Simulation summary

At the r2SCAN+rVV10 level, SiP2OF2 [P1, no. 1] shows a formation energy of -2.17 eV/atom.
According to r2SCAN, of the electrons alone, at long wavelengths, Tc6Sn2Sb3As9 [C2] has a birefringence of 0.073 and a refractive index of 4.945.
According to r2SCAN, La2OC2N4 [C2/c, no. 15] has a density of 4.96 g/cm³, an energy above competing phases of -2 meV/atom and a cohesive energy of 6.48 eV/atom.
At the r2SCAN level, strontium pyroniobate (Sr2Nb2O7) [P21, no. 4] shows a formation energy of -3.20 eV/atom.
According to r2SCAN+rVV10, GaPO4 [I-4] has a magnetic moment of 0.00 μB/atom.
At the r2SCAN+rVV10 level, NaInS2 [R-3m] shows a calculated Kane energy of the transition across the least direct gap of 0.00 eV and a calculated height of the onset of absorption above the band gap of 0.70 eV.
At the r2SCAN level, NiLaSb [P63/mmc, no. 194] shows a volume of 23.8 Å³/atom.
According to HSE06, rubidium iodate (RbIO3) [R3m, no. 160] has a volume of 19.3 Å³/atom. Experiment gives RbIO3 (Pm-3m) a volume of 18.47 Å³/atom (diffraction).